Computed values

Within GGA-PBE, In3GaAlSb5 (space group Cm) ((100)-plane biaxial strain: +1.5%) is found to have a volume of 34 Å³/atom.
Within PET-OMat-S (machine-learned potential), NaLiIn2Te2 (space group P-3m1) is found to have a volume of 30 Å³/atom.
Sc4Al3Ru (space group Im-3m) was studied in r²SCAN, where its enthalpy of formation equals -0.6 eV/atom.
SrCaCu2O4 (space group P4/mmm) was studied in SevenNet-l3i5 (machine-learned potential), where its C44 equals 37.78 GPa.
WMoP2Br2 (space group P-6m2) (at 1 GPa) was studied in LDA, where its DOS within ~0.2 eV of EF equals 0.867 states/eV per atom.
Within LDA, In2Al2P3Sb (space group Amm2) (Ima2 ordered phase) (remark: doubtful: it includes the strain energy of another functional's geometry) is found to have an energy difference ΔE with respect to the Cmm2 ordered configuration of 8.504 meV per atom.
Pb2SSe (space group R-3m) was studied in MACE-MPA-0 (machine-learned potential), where its VRH shear modulus G equals 22.63 GPa, its isotropic Young's modulus in the Voigt–Reuss–Hill (VRH) scheme equals 58.37 GPa, its C11 equals 74.74 GPa, its C12 equals 27.25 GPa, its C13 equals 36.71 GPa and its C33 equals 65.69 GPa.
Hf2Ti2NbN5 (space group Cm) ([001] axis strained uniaxially by +1%) was studied in GGA-PBEsol, where its volume equals 10 Å³/atom.
Within GGA-PBE, vacancy-ordered double perovskite Cs2SnCl6 (space group Fm-3m) (remark: doubtful) is found to have an orientationally averaged effective hole mass (harmonic average) of 2.253 m_e.
zinc-blende aluminum arsenide (space group F-43m) ((001)-plane biaxial strain: -3%) was studied in GW (G₀W₀@PBE), where its calculated band gap equals 1.8 eV. Measurements on unstrained AlAs (F-43m) find a band gap of 2.16 eV.
ScGaN2 (space group R-3m) was studied in GW (G₀W₀@PBE), where its calculated band gap equals 2.6 eV.
Within HSE06@PBE, ZnCd3S4 (space group Amm2) (Ima2 ordered phase) is found to have a calculated band gap of 2.0 eV.